spinel CdFe2O4 by HSE06+D3 => calculated minimum vertical gap between the valence and conduction bands 3.45 eV; vs measured: CdFe2O4 (alloy, Fd-3m): smallest direct gap = 2.1 eV (film, 130 nm, optical absorption)
KAg2PS4 in I-42m, at the r2SCAN geometry by G0W0 from r2SCAN => calculated minimum vertical gap between the valence and conduction bands 3.23 eV
calcite-type ZnCO3 by r2SCAN meta-GGA => calculated minimum vertical gap between the valence and conduction bands 5.34 eV
hexagonal La2O2S, at the r2SCAN geometry by an optimally tuned hybrid with spin-orbit coupling => calculated minimum vertical gap between the valence and conduction bands 5.10 eV
Tl2Hg3Se4 in C2/c, r2SCAN+rVV10 optimized structure by QSGW with the vertex => calculated minimum vertical gap between the valence and conduction bands 2.12 eV; vs measured: optical gap = 1.57 eV (at an unstated temperature)
cubic spinel CdIn2O4, at the r2SCAN geometry by r2SCANh => calculated minimum vertical gap between the valence and conduction bands 2.42 eV
AgBiP2S6 in P-1 by r2SCANh => calculated minimum vertical gap between the valence and conduction bands 2.21 eV; vs measured: band gap = 1.7 eV (powder, 295 K, diffuse reflectance)
Ba2InSbSe5 in Cmc2_1, r2SCAN+rVV10 optimized structure by LC-ωPBE => calculated minimum vertical gap between the valence and conduction bands 6.24 eV